Calculated properties

In experiments on In2S3 (β, I41/amd), the smallest direct gap is 2.03 eV (300 K, optical). When corundum-type diindium trisulfide is calculated with DFT-HSE06, the computed minimum direct band gap is 1.715 eV and the directionally averaged hole effective mass (harmonic mean) is 0.666 m0.

We ran LAK on ZrPd₈ [I4/mmm] (P = 8 GPa) and found that its near-Fermi-level density of states (DOS, window half-width ≈ 0.2 eV) is 0.780 states/eV per atom.

We ran DFT-PBEsol on La₂PtNi₃ [R3̄m] and found that its ΔEf is -0.54 eV per atom.

When cadmium metaborate [I4/m] ([001] axis strained uniaxially by -3.6%) is calculated with GW (G0W0@r2SCAN), the computed minimum direct band gap is 5.825 eV.

When CdN₄H₈Cl₂ [C2/m] is calculated with DD-r2SCANH, the strong-absorption edge at α = 10 × 10⁴ cm⁻¹ is 8.348 eV, the 589 nm reflectivity is 5.587 %, the refractive index at 589 nm is 1.619, the k (589 nm) is 0.000, the refractive index at 193 nm is 1.773 and the k (193 nm) is 0.000.

When Al₄SnSiS₂ [I4̄] is calculated with PET-OMat-S (machine-learned potential), the elastic stiffness coefficient c44 is 37.19 GPa, the Poisson's ratio (Hill) is 0.274, the polycrystalline longitudinal sound velocity is 5.834 km s⁻¹, the vt (polycrystal) is 3.256 km s⁻¹ and the elastic-constant Debye temperature TD is 376.0 K.

We ran GFN1-xTB (tight binding) on SnPb₇Se₄Te₄ [Pm] ((010) biaxial strain, ε = -0.8%) and found that its strain energy per atom is 1.702 meV per atom and its average in-plane stress (tensile positive) is -1.263 GPa.

When Hf₂TiO₅ [Cmc2₁] (P = 8 GPa) is calculated with DFT-HSE06 (remark: doubtful), the computed band-gap energy is 1.46 eV.

When PbSeS [P4̄m2] is calculated with rev-vdW-DF2, the near-Fermi-level density of states (DOS, window half-width ≈ 0.2 eV) is 0.321 states/eV per atom.

When Ru6Ag6CuNi3 [Fmm2] is calculated with HSEsol, the computed band-gap energy is 0.00 eV.

In experiments on MgB4 (Pnma), a = 5.464, b = 4.428, c = 7.472 Å (diffraction, on the paper's own axes). In experiments on unstrained MgB4 (Pnma), the density is 2.495 g/cm³ (pycnometry). When MgB4 [Pnma] (+1.2% biaxial strain in the (001) plane) is calculated with DFT-HSE06, the lattice constant a is 5.516 Å, the lattice constant b is 4.426 Å, the c is 7.343 Å, the D_calc is 2.503 g cm⁻³, the average distance from each atom to its closest neighbor is 1.843 Å and the minimum distance from Mg to its nearest neighbors is 2.355 Å.

We ran DFT-PBEsol on Pb₂ScBiO₆ [R3̄] ([0001] axis strained uniaxially by +0.75%) and found that its volume is 14.1 Å^3/atom.